1. trigonal PbGe₄S₅ [P3m1, no. 156]: vdW-DF3-opt2 average volume per atom 21.8 A^3/atom
2. cubic PdNa [Pm3̄m, no. 221]: DFT-r2SCAN average volume per atom 17.7 A^3/atom
3. hexagonal ZnYbSi [P6₃/mmc, no. 194]: DFT-r2SCAN average volume per atom 19.5 A^3/atom
4. monoclinic ThCu₂K₂S₄ [C2/m, no. 12]: DFT-r2SCAN average volume per atom 23.2 A^3/atom
5. Cs2AgCl [R-3m]: DFT-r2SCAN average volume per atom 48.4 A^3/atom
6. cubic Pd₂ScLi [Fm3̄m, no. 225]: DFT-r2SCAN average volume per atom 15.7 A^3/atom
7. Sr3PbN [Pm-3m]: DFT-r2SCAN average volume per atom 29.0 A^3/atom
8. tetragonal ordered PtHg₀.₅Zn₀.₅ [P4/mmm, no. 123]: DFT-PBE average volume per atom 16.3 A^3/atom
9. tetragonal IrNaB [P4/nmm, no. 129]: DFT-r2SCAN average volume per atom 15.3 A^3/atom
10. cubic YSb₄Te₃ [Pm3̄m, no. 221]: DFT-PBE average volume per atom 31.5 A^3/atom
11. orthorhombic SnNa₄Sb₃ [Fmm2, no. 42]: r2SCAN+rVV10 average volume per atom 26.1 A^3/atom
12. monoclinic Hg₂Zn₂S₃O₁₂ [C2/c, no. 15]: DFT-r2SCAN average volume per atom 14.9 A^3/atom
13. rhombohedral BiLi₃Te₃ [R3̄, no. 148]: r2SCAN+rVV10 average volume per atom 28.6 A^3/atom
14. monoclinic BaLi₃C₂ [C2/m, no. 12]: DFT-PBEsol average volume per atom 19.4 A^3/atom
15. cubic TlLi₂Ge [Fm3̄m, no. 225]: DFT-r2SCAN average volume per atom 17.9 A^3/atom
16. BaI4 [P-1]: r2SCAN+rVV10 average volume per atom 43.2 A^3/atom
17. Heusler Co₂MnTi: DFT-r2SCAN average volume per atom 12.5 A^3/atom
18. tetragonal YGeS [P4/nmm, no. 129]: r2SCAN+rVV10 average volume per atom 20.7 A^3/atom
19. hexagonal Au₂SrRbSb₂ [P6̄m2, no. 187]: r2SCAN+rVV10 average volume per atom 30.9 A^3/atom
20. SrNiP [P-6m2]: DFT-r2SCAN average volume per atom 19.8 A^3/atom
21. cubic PaS₃ [Pm3̄m, no. 221]: r2SCAN+rVV10 average volume per atom 35.3 A^3/atom
22. orthorhombic Ta₂SrO₆ [Pbam, no. 55]: DFT-r2SCAN average volume per atom 13.3 A^3/atom [measured: Ta2SrO6 (Pnma): volume 13.12 Å³/atom (diffraction)]
23. orthorhombic HfCa₂Te₄ [Cmmm, no. 65]: DFT-r2SCAN average volume per atom 34.8 A^3/atom
24. orthorhombic PtCaN [Amm2, no. 38]: r2SCAN+rVV10 average volume per atom 17.7 A^3/atom